Simulation summary

HfTi4Se10 (hafnium titanium selenide) (P-3m1, no. 164), -0.75% [1-100] uniaxial strain
functional: PBE+D3(BJ)
atomic volume: 21 Å3/atom

CoAl2 intermetallic (I4/mmm, no. 139)
functional: PBE+SOC
density of states within about 0.2 eV of the Fermi energy: 0.496 states/eV per atom
Fermi velocity averaged over the Fermi surface: 3.184 10⁵ m/s

rhombohedral indium monoselenide
functional: rev-vdW-DF2
polycrystalline shear modulus in the Voigt-Reuss-Hill approximation: 14.21 GPa
VRH Young's modulus: 36.10 GPa
elastic tensor component C11: 61.64 GPa
elastic tensor component C12: 19.21 GPa
elastic tensor component C13: 13.25 GPa
elastic tensor component C33: 33.24 GPa
measured: C33 36 GPa

CoNi3SiGe3 (Pm)
functional: DFT (PBEsol)
density of states within about 0.2 eV of the Fermi energy: 0.302 states/eV per atom

ZrMoS4 (zirconium molybdenum sulfide), ultrathin sheet, in-plane εxx = εyy = +2.4%
functional: DFT (PBEsol)
electron affinity (EA): 6.2 eV

PtS2 (platinum disulfide) (P6_3/mmc, no. 194)
functional: PBE+D3(BJ)
ρ: 8.172 g/cm^3
⟨dNN⟩: 2.440 angstrom
unit-cell edge length a: 3.424 angstrom
c-axis length: 10.38 angstrom
minimum distance from Pt to any other atom: 2.440 angstrom
measured: PtS2 (hexagonal, P-3m1): density 7.66 g/cm³ (powder)

VWCN (Pmm2, no. 25)
functional: PET-MAD-S 1.6 (machine-learned potential)
formation enthalpy: -0.6 eV per atom

AgCu5Sn2 (Pm), +1.5% uniaxial strain along [100]
functional: DFT (LDA)
longest Ag bond length in the first coordination shell: 2.976 angstrom
average Poisson strain: -0.553 %

NiFe intermetallic (R-3m, no. 166), -0.5% [0001] uniaxial strain
functional: DFT (PBEsol)
average Poisson strain: 0.107 %

TiMo6 (Fmmm), -1.6% biaxial strain in the (010) plane
functional: DFT (PBEsol)
density of states within about 0.2 eV of the Fermi energy: 0.703 states/eV per atom
strain-induced change in total energy: 10.84 meV atom⁻¹
mean in-plane normal stress in the tension-positive convention: -6.902 GPa

GdIr4Ge12 (Im-3)
functional: PBE+U
unit-cell edge length a: 8.687 angstrom

beta-silver aluminate, at a pressure of 8 GPa
functional: r2SCAN+rVV10
remark: doubtful: it includes the strain energy of another functional's geometry
enthalpy relative to the I4mm phase: -795.8 meV atom⁻¹